Computed values

AlNaTe₂ (I4/mcm, No. 140), +4.5% uniaxial strain along [100] by PBE+D4 (remark: doubtful) => directionally averaged hole effective mass (harmonic mean) 0.691 m₀
hcp Sc by MACE-MPA-0 (machine-learned potential) => volume per atom 24.3 Å3/atom; vs observed: volume 25.00 Å³/atom (diffraction)
GaSb by RPBE+D3 => Hill shear modulus 29.52 GPa, modulus of elasticity (Hill average) 73.62 GPa, stiffness matrix element C11 75.53 GPa, stiffness matrix element C12 34.94 GPa, stiffness matrix element C44 37.96 GPa, isotropic Poisson ratio (VRH) 0.247; vs observed: shear modulus 34.2 GPa (isotropic average of measured elastic constants), Young's modulus 88 GPa (zincblende, isotropic polycrystal average), C11 88.39 GPa (298 K, ultrasonic wave velocities), C12 40.3 GPa (cubic), C44 43.2 GPa (cubic), Poisson's ratio 0.3 (sphalerite)
CuNb (Pm3̄m, No. 221) by PBEsol => volume per atom 14.7 Å3/atom
O₆PbSrTi₂ (P6̄m2, No. 187) by LAK => volume per atom 13.9 Å3/atom
BiGa (P4/nmm, No. 129) by PBEsol => ρλ figure of merit for c-axis transport 30.70 10⁻¹⁶ Ω m²
Fe3TeO6 (R3) by r2SCAN => density of states N(E) averaged over approximately EF ± 0.2 eV 0.494 states/eV per atom, spin polarization near the Fermi level -10.96 %, largest single-site spin moment (m_max) 3.902 μB
RbVFeO6 (Imma) by PET-OMat-S (machine-learned potential) => Hill shear modulus 59.71 GPa, modulus of elasticity (Hill average) 144.9 GPa, isotropic Poisson ratio (VRH) 0.213, longitudinal wave velocity of the polycrystalline aggregate 6.493 km/s, transverse sound velocity vt of the polycrystalline aggregate 3.920 km/s, Debye temperature derived from elastic moduli 539.4 K
Lu₂MgO₄ (I4/mmm, No. 139), on the lattice of MgLa2O4 by PBEsol => computed minimum direct band gap 2.589 eV
AlBi₂O₆Ti (P4/mmm, No. 123) by PBE => density 8.296 g/cc, average nearest-neighbor distance ⟨dNN⟩ 2.074 angstrom, a-axis lattice constant 3.895 angstrom, c 7.768 angstrom, mean distance d_avg of the 6 nearest atoms from the Ti site 1.963 angstrom
Zn3HgSe4 (Pm), -0.5% biaxial strain in the (010) plane by HSE06@PBE => computed band-gap energy 1.52 eV
CsRbMg2Br6 (P-6m2) by LDA => directionally averaged hole effective mass (harmonic mean) 1.033 m₀
IrMo₂Si₄Zr (Pm, No. 6) by PBEsol => volume per atom 14.7 Å3/atom
CdCs₂O₆Se₂ (R3̄m, No. 166), -1.5% biaxial strain in the (10-10) plane by PBE (remark: doubtful) => directionally averaged hole effective mass (harmonic mean) 2.165 m₀
GeSi₂Sn (Pm, No. 6), +3% biaxial strain in the (010) plane by PBE => longest center-to-vertex distance in the Si coordination polyhedron 2.722 angstrom, (010) out-of-plane strain -1.501 %
Ga₂Y (P6/mmm, No. 191), -3% uniaxial strain along [0001] by LDA => density of states N(E) averaged over approximately EF ± 0.2 eV 0.501 states/eV per atom, avg. Fermi velocity vF 5.725 10⁵ m/s, uniaxial stress (+ tensile, − compressive) -0.597 GPa
PS₃Ti (R3̄, No. 148) by PBE+D3(BJ) => net magnetization 0.13 μ_B/atom
Ga₂Hg₂SSe₃, nanosheet, on the lattice of In2Ga2SSe3 by r2SCAN (remark: doubtful) => workfunction 6.24 eV
Be₅Hf (P6/mmm, No. 191) by RPBE => density of states N(E) averaged over approximately EF ± 0.2 eV 0.232 states/eV per atom
CuInO₂ (P3m1, No. 156), -2.25% biaxial strain in the (0001) plane, other dimensions held by MACE-MPA-0 (machine-learned potential) => energy difference ΔE with respect to the unstrained lattice 10.79 meV atom⁻¹, half-trace of the in-plane stress tensor (compression negative) -5.481 GPa
CdTe₂Zn (R3m, No. 160), +2% uniaxial strain along [11-20] by MACE-MPA-0 (machine-learned potential) => volume per atom 33.5 Å3/atom
CNNbTa (R3m, No. 160), +4.5% shear strain between [1-100] and [0001] by r2SCAN => computed band-gap energy 0.00 eV
Ag6ZnAl (P4/mmm) by LDA => computed band-gap energy 0.00 eV
CsVBr3 (P63/mmc), no spin by PBEsol => relative energy vs. FM start 760.3 meV per V atom